Computed values

Task: estimate the PBEsol result for ScLuAl2O6 in P21/c.
Answer: volume 10.9 Å³ per atom

Q: What does PET-MAD-S 1.6 (machine-learned potential) give for In4N5Y in R-3m?
A: The volume is 12.9 Å³ per atom.

Q: What does PBEsol give for S6SnTa3 in P63/mcm (under biaxial strain of +2% in the (11-20) plane)?
A: The density of electronic states g(E) within roughly 0.4 eV on either side of the Fermi level is 0.264 states/eV per atom, the strain energy per atom is 7.370 meV/atom and the mean in-plane normal stress in the tension-positive convention is 2.860 GPa.

Task: estimate the PBE result for AuBiNb2O6 in Pmm2 (remark: doubtful: it includes the strain energy of another functional's geometry).
Answer: formation enthalpy -1.76 eV/atom

Q: What does PET-OMat-S (machine-learned potential) give for perovskite CdCsF3 (under biaxial strain of -2% in the (001) plane)?
A: The strain energy per atom is 5.200 meV/atom and the mean in-plane normal stress in the tension-positive convention is -2.290 GPa.

Task: estimate the LDA result for NiSbTe4 in P2/m (-0.8% uniaxial strain along [100]).
Answer: density of electronic states g(E) within roughly 0.2 eV on either side of the Fermi level 0.593 states/eV per atom

Task: estimate the PBEsol result for CaLi4N2 in I41/amd.
Answer: directionally averaged hole effective mass (harmonic mean) 3.268 m_0

Q: What does revTPSS give for AlB3P4 in Pmm2?
A: The computed band gap E_g is 0.82 eV.

Q: What does PBEsol give for Y2InGaO6 in P-3m1?
A: The ρ_calc is 5.449 g/cc, the mean nearest-neighbour distance is 2.169 Å, the a is 3.556 Å, the cell length c is 12.76 Å and the avg. NN distance at the Y site (5 neighbors) is 2.142 Å.

Task: estimate the MACE-MPA-0 (machine-learned potential) result for AlBa2O6Ta in P4/mmm.
Answer: lowest optical phonon frequency at Γ (imaginary shown as negative) 56.93 1/cm

Task: estimate the PBE+D3 result for CuSe in P4/nmm (under biaxial strain of +1.6% in the (001) plane).
Answer: volume 18.5 Å³ per atom
In experiments on unstrained CuSe (P63/mmc), the volume is 19.31 Å³/atom (diffraction).

Q: What does r²SCAN give for AlAs3In3P in P3m1?
A: The volume is 26.3 Å³ per atom.

Q: What does PBE+D3(BJ) give for Ag5CuGe2 in Pm?
A: The formation enthalpy is 0.09 eV/atom.

Task: estimate the r²SCAN result for LuLaRu6Si4 in P6/mmm (at 4.5 GPa).
Answer: a 5.526 Å, cell length c 7.189 Å, ρ_calc 9.018 g/cc, mean nearest-neighbour distance 2.525 Å, distance from lutetium to the closest atom in its first coordination shell 3.191 Å and largest Lu–ligand distance in the first coordination shell 3.595 Å

Task: estimate the SevenNet-0+D3(BJ) (machine-learned potential) result for GeHfO4 in I-4m2 (P = 6 GPa).
Answer: lowest optical phonon frequency at Γ (imaginary shown as negative) 133.3 1/cm

Task: estimate the revTPSS result for MoP3TaW in P3m1.
Answer: volume 14.6 Å³ per atom

Task: estimate the LDA result for Cd3GeIn2O8 in Cm (ε_[100] = -3%, uniaxial).
Answer: largest O–ligand distance in the first coordination shell 2.218 Å and average lateral strain 1.224 %

Task: estimate the r²SCAN result for P4Si2Sr3 in C2/c.
Answer: formation enthalpy -1.04 eV/atom

Task: estimate the PBE+D3(BJ) result for In2Ga2SSe3 in P3m1 (+1.2% biaxial strain in the (0001) plane).
Answer: volume 26.5 Å³ per atom

Q: What does PBEsol give for Sr2TiRuO6 in P4/mmm (-3% uniaxial strain along [100])?
A: The density of electronic states g(E) within roughly 0.2 eV on either side of the Fermi level is 0.392 states/eV per atom.

Q: What does r²SCAN give for AlB2P3 in Cmc21 (P = 16 GPa)?
A: The a is 3.234 Å, the cell parameter along the b axis is 17.85 Å, the cell length c is 5.326 Å, the ρ_calc is 3.058 g/cc, the mean nearest-neighbour distance is 1.968 Å and the average distance from the P site to its first coordination shell is 1.943 Å.

Q: What does PBE+D3 give for Ge3N4O2Si in P1 (remark: doubtful: it includes the strain energy of another functional's geometry)?
A: The formation enthalpy is -0.90 eV/atom.

Q: What does LDA give for Li2PdSe2 in Immm?
A: The computed min. direct gap is 0.823 eV.

Q: What does PBEsol give for Al2Ga2N5Sc in P1?
A: The directionally averaged hole effective mass (harmonic mean) is 0.554 m_0.